[DFT-r2SCAN] Be2Pb2P3Sb (C2), on the lattice of Be2Sn2P3Sb: mean distance to the closest neighbouring atom = 2.295 angstrom, average nearest-neighbor distance at the 4-coordinate Pb site = 2.665 angstrom
[DFT-r2SCAN] HfTi2C2 (R-3m): volume = 13.1 Å³/atom
[DFT-r2SCAN] tetragonal Ga₂AgNaS₄ (I4̄2m) (remark: without LO-TO splitting): maximum zone-center phonon frequency (no LO-TO splitting) = 356 cm-1
[DFT-PBEsol] orthorhombic Rh₂Ti (Cmmm), (001) biaxial strain, ε = -0.5% (remark: without LO-TO splitting): maximum zone-center phonon frequency (no LO-TO splitting) = 286 cm-1
[PET-OMAD-S (machine-learned potential)] cubic AuCaSrSb (F4̄3m), +1.5% axial strain along [100] at fixed cross-section: minimum optical phonon frequency ω_min at the Γ point (imaginary modes negative) = 38.17 cm-1
[DFT-r2SCAN] R-diniobium pentoxide (C2/m), uniaxial [001] strain of -3% (remark: doubtful): minimum optical phonon frequency ω_min at the Γ point (imaginary modes negative) = 58.94 cm-1
[DFT-r2SCAN] monoclinic Ga₂AlCr₆C₃ (C2/m) (remark: doubtful): density of electronic states g(E) within roughly 0.4 eV on either side of the Fermi level = 0.639 states/eV per atom, electron spin polarization in an energy window around E_F = 15.61 %, frequency of the highest optical mode at Γ in the computed cell = 675.1 cm-1, largest local magnetic moment (spin contribution) = 2.011 Bohr magnetons, excess enthalpy over a mechanical mixture of R3̄m Cr₂AlC and R3̄m Cr₂GaC = 7.399 meV/atom
[DFT-r2SCAN] monoclinic ordered Cu₂Sn₀.₅Ge₀.₅S₃ (Cm), (100) biaxial strain, ε = +2%: volume = 19.6 Å³/atom
[r2SCAN+SOC] monoclinic Ga₂MoTi₂ (C2/m): density of electronic states g(E) within roughly 0.2 eV on either side of the Fermi level = 0.572 states/eV per atom
[DFT-PBEsol] orthorhombic AlTiSi (Cmcm): longitudinal wave velocity of the polycrystalline aggregate = 8.115 km/s, transverse sound velocity v_t of the polycrystalline aggregate = 4.955 km/s, elastic Debye temperature θ_D = 664.9 K
[DFT-HSE06] chalcopyrite cadmium germanium diarsenide: theoretical E_g^dir = 0.463 eV; vs experiment: band gap = 0.54 eV (298 K)
[DFT-PBEsol] monoclinic ordered Cs₃AuI₁.₅Br₀.₅ (C2): conduction-band effective mass = 0.62 mₑ
[MACE-MPA-0 (machine-learned potential)] orthorhombic tungsten silicide (WSi₂) (Fddd) (remark: without LO-TO splitting): maximum zone-center phonon frequency (no LO-TO splitting) = 394 cm-1; vs experiment: WSi2 (I4/mmm): highest zone-centre phonon = 450 cm⁻¹ (film, Raman scattering)
[PET-OMAD-S (machine-learned potential)] hexagonal SnLiP (P6₃mc) (remark: doubtful: it relaxed to a cell whose proportions differ from the given one's by over 8%; without LO-TO splitting): maximum zone-center phonon frequency (no LO-TO splitting) = 333 cm-1
[DFT-PBEsol] trigonal Al₄In₂P₅As (P3m1): minimum optical phonon frequency ω_min at the Γ point (imaginary modes negative) = 40.20 cm-1, average electronic part of the relative permittivity = 9.299, static refractive index n(0) averaged over directions = 3.050, birefringence n_∥ − n_⊥ relative to the optic axis = 0.029
[MS2] Ti2InGa (P4/mmm): volume = 17.0 Å³/atom
[DFT-PBEsol] orthorhombic Hf₂BiNaO₆ (Imm2): hole eff. mass (directional harmonic avg.) = 1.645 mₑ
[WC] tetragonal MoBaSe₄ (I4₁/a): theoretical band gap E_g = 0.56 eV
[DFT-r2SCAN] KS8 (I4/mmm): formation enthalpy = -0.16 eV per atom
[DFT-PBEsol] rhombohedral Cd₄BeS₂Se₃ (R3m) (remark: without LO-TO splitting): maximum zone-center phonon frequency (no LO-TO splitting) = 540 cm-1
[DFT-r2SCAN] zinc-blende manganese monotelluride, cell parameters taken from MgTe (remark: without LO-TO splitting): maximum zone-center phonon frequency (no LO-TO splitting) = 166 cm-1; vs experiment: MnTe (F-43m): highest zone-centre phonon = 190 cm⁻¹ (film, 17 K, Raman scattering)
[DFT-r2SCAN] rhombohedral VSrO₂ (R3̄m), cell parameters taken from CaVO₂: mean distance to the closest neighbouring atom = 2.207 angstrom, average nearest-neighbor distance at the 6-coordinate Sr site = 2.420 angstrom
[DFT-PBEsol] tetragonal MgLa₃N (P4/mmm): density of electronic states g(E) within roughly 0.2 eV on either side of the Fermi level = 0.883 states/eV per atom, shear modulus (VRH average) = 26.52 GPa, modulus of elasticity (Hill average) = 66.12 GPa, elastic stiffness c11 = 80.65 GPa, elastic stiffness c12 = 32.06 GPa, elastic stiffness c13 = 32.01 GPa
[vdW-DF2] rhombohedral Ge₃S₅Se (R3): formation enthalpy = -0.16 eV per atom